formula	space group	case	lab value	method	remark	result
ScTaO4	I-4m2	F substituting for O (next to 1 Sc and 2 Ta), 5% F	-	r²SCAN	-	lattice parameter a 3.961 Å; lattice constant c 10.22 Å; ⟨d⟩ from the doped site to its 3 NNs 2.239 Å; lattice volume change on a per-atom basis 0.828 %
hexagonal As₂Hf₃S₃	P-62m	-	-	PBE	-	lattice parameter a 7.174 Å; lattice constant c 3.693 Å
LaIn3	Pm-3m	(111) surface, 5.4 Å film	-	PBEsol+D3(BJ)	-	work function φ 3.42 eV
wurtzite ZnO	P63mc	(10-10) surface, 11.2 Å film	ionisation energy 7.82 eV ((10-10) face)	PBEsol	-	E_vac − E_VBM 5.85 eV
Ca2N	R-3m	(11-20) surface, 5.3 Å film	Ca2N (R-3m): work function 3.5 eV (photoemission)	PBEsol	-	work function φ 2.43 eV
InSn	Cmme	(010) surface, 9.3 Å film	-	PBEsol	-	density of states within about 0.2 eV of the Fermi energy 0.505 states/eV per atom
rhombohedral Sb	R-3m	neutral C interstitial, 32-atom cell	-	PBEsol	-	max. displacement of host atoms 0.746 Å
LuTaS2Se2	Pm	sheet, 1 layer	-	LDA	doubtful: it includes the strain energy of another functional's geometry	formation enthalpy -1.22 eV/atom
orthorhombic AlGaIn₆Te₈	Amm2	-	-	r²SCAN	-	mean atomic volume 33.0 A^3/atom
orthorhombic N₃Sc₂Y	Cmcm	-	-	BLYP	-	calculated smallest direct gap 0.264 eV
monoclinic HfNbO₄	Pc	-	-	PET-MAD-S 1.6 (machine-learned potential)	-	Debye temperature derived from elastic moduli 503.8 K
NiPdSi₂	-	slab model of the (010) surface, ≈12-Å-thick layer with the outermost Pd substituted by Ru, indices in the ordered crystal's lattice basis	-	PBEsol	-	calculated bandgap 0.00 eV